Computed values

| compound | symmetry | system | functional | remark | result | measured |
|---|---|---|---|---|---|---|
| MgCdBe2Te4 | P3m1 | - | HSE12 | - | computed lowest direct band-gap energy E_dir 2.664 eV | - |
| Ba2CoNaN | #123 | - | BEEF-vdW | - | DOS near E_F (about ±0.2 eV) 0.573 states/eV per atom; G_Hill 21.25 GPa; VRH Young's modulus 54.00 GPa; elastic stiffness constant C11 70.74 GPa; elastic stiffness constant C12 7.41 GPa; elastic stiffness constant C13 16.13 GPa | - |
| RhPdP | #129 | - | GGA-PBEsol | - | volume per atom 14.0 Å3/atom | - |
| Na4K2I5Cl | C2/m | - | HSE | - | avg. NN distance at the K site (5 neighbors) 3.384 Å | - |
| Ni8Al | I4/mmm | - | WC | - | net spin moment 0.32 Bohr magnetons per atom | - |
| TaCo | Pm-3m | -2% biaxial strain in the (001) plane | GGA-PBEsol | not the ground state; doubtful | net spin moment 0.51 Bohr magnetons per atom | - |
| Sc3Cu4 | I4/mmm | -0.8% biaxial strain in the (001) plane | r²SCAN | - | lattice strain perpendicular to the (001) planes 0.876 % | - |
| BaCaMnO4 | #107 | uniaxially strained by +1.5% along [001] | vdW-DF | - | net spin moment 0.00 Bohr magnetons per atom | - |
| HfPtS3Te | #156 | - | r²SCAN | doubtful: it includes the strain energy of another functional's geometry | ΔE_f -1.08 eV per atom | - |
| beta-MgMoO4 | #12 | uniaxially strained by +3% along [100] | SevenNet-l3i5 (machine-learned potential) | - | volume per atom 14.2 Å3/atom | unstrained MgMoO4 (C2/m): volume = 13.23 Å³/atom (293 K, diffraction) |
| NbW3Se5Te3 | #156 | uniaxially strained by +1.5% along [0001] | optB88-vdW | - | DOS near E_F (about ±0.4 eV) 0.268 states/eV per atom | - |
| HfZrTiRuN4 | #10 | +4.5% equibiaxial strain in (001), other strain components zero | r²SCAN | - | DOS near E_F (about ±0.2 eV) 0.791 states/eV per atom; E_strained − E_unstrained 74.32 meV/atom; mean biaxial stress (tension positive) 22.49 GPa | - |
| LuAlSi2 | P-3m1 | - | MACE-MPA-0 (machine-learned potential) | - | lowest zone-center optical phonon frequency (negative if imaginary) 82.06 cm-1 | - |
| FeMnSe3 | #36 | - | MS-B86bl | - | DOS near E_F (about ±0.2 eV) 0.431 states/eV per atom; spin polarization near the Fermi level -20.78 %; largest single-site spin moment (m_max) 2.726 μB | - |
| CrIr2Zn | #123 | - | r²SCAN | - | incompressibility 256 GPa | - |
| NbMo2Si3C6 | P3m1 | - | LDA | doubtful: it includes the strain energy of another functional's geometry | ΔE_f 0.20 eV per atom | - |